DFT results

With HSE06, we obtain for Cd4Zn3S5Te2 (R3m) ((0001) in-plane biaxial strain of -1%) a calculated electronic band gap of 0.42 eV.

Calculations on Ba5CaSr2Ta4O18 (P-6) with HSE06 yield a calculated electronic band gap of 5.48 eV.

Calculations on MgGeO3 (P21/m) (+1.2% biaxial strain in the (001) plane) with HSE06+D3 yield a calculated electronic band gap of 5.12 eV. As measured, unstrained MgGeO3 (Pbca) has an optical gap of 5.68 eV (polycrystal, 295 K, diffuse reflectance).

With DD-r2SCANH, we obtain for HfSnO4 (Cmmm) ((001) in-plane biaxial strain of -0.5%) a calculated electronic band gap of 5.10 eV.

With r2SCAN0, we obtain for Lu2S2BrI (Pmm2) a calculated electronic band gap of 4.48 eV.

Calculations on Bi2InS4Cl (C2/m) with r2SCAN yield a calculated electronic band gap of 2.05 eV.

Calculations on normal spinel MgAl2O4 with HSE06 yield a calculated electronic band gap of 7.18 eV.

With r2SCAN, we obtain for Si7C (Amm2) (-1% biaxial strain in the (010) plane) a calculated electronic band gap of 0.00 eV.

Calculations on ICl3 (P-1) with r2SCAN+D4 yield a calculated electronic band gap of 1.84 eV.

Calculations on L21 MnRu2Sb with PBEsol yield a calculated electronic band gap of 0.00 eV.

Calculations on AgRhSe2 (R-3m) with HSE06 yield a calculated electronic band gap of 0.43 eV.

With HSE06, we obtain for TiSiC2 (P-4m2) (uniaxial strain ε = +2.4% along [100]) a calculated electronic band gap of 1.76 eV.